G₀W₀@r2SCAN, before the exciton gives Zn2GeS4 (I-42m, #121) a calculated QP gap E_g (G₀W₀, no e–h interaction) of 3.99 eV.

HSE06 fit to orders gives CaVO2 (R-3m) (transition: Néel) a Curie-Weiss temperature from HSE06 energy mapping of -782 K.

r2SCAN+U gives Fe8O9 (P-1) an E_f of -1.48 eV per atom.

r2SCANh gives Ba2CoGe2O7 (C2/c, #15) an E_g (r2SCANh) of 3.05 eV and an offset of the lowest direct bandgap above the fundamental bandgap with the r2SCANh hybrid functional of 0.03 eV.

r²SCAN gives Fe3Ni4Ga (I4/mmm, #139) an elastic shear modulus of 80 GPa and a Young's modulus E of 210 GPa.

the RPA on a reaction (on r2SCAN's orbitals) gives La3BiO7 (Cmcm) an average potential for lithium uptake down to 1.5 V in the random phase approximation of 2.14 V.

r2SCAN+U gives Ca2FeAlO5 (Ima2) a net magnetization of 0.00 Bohr magnetons per atom.

r2SCAN+rVV10 predicts that Cu2ZnGeTeS3 (Cm, #8) has an incompressibility of 76 GPa.

r²SCAN gives ReO3-type AlF3 an E_f of -3.86 eV per atom. As measured, AlF3 (hexagonal, R-3c) has a formation enthalpy of -1510.4 kJ/mol (298 K).

r²SCAN gives the (001) surface of NdTh5 (P4/mmm) a surface energy per unit area of 0.91 J/m^2.

r2SCAN+rVV10 gives TlTaS3 (Pnma, #62) a V/N of 23.0 Å^3/atom. Experimentally, it has a volume of 22.97 Å³/atom (diffraction).

UppASD on a fit to orders in HSE06 predicts that orthorhombic LaFeO3 (Pnma, #62) has a Néel temperature T_N adopted in atomistic spin dynamics (ASD) of 779 K, a f_max of the magnon dispersion at 300 K of 17.8 THz and a linewidth of the highest-frequency magnons at 300 K of 1.3 THz.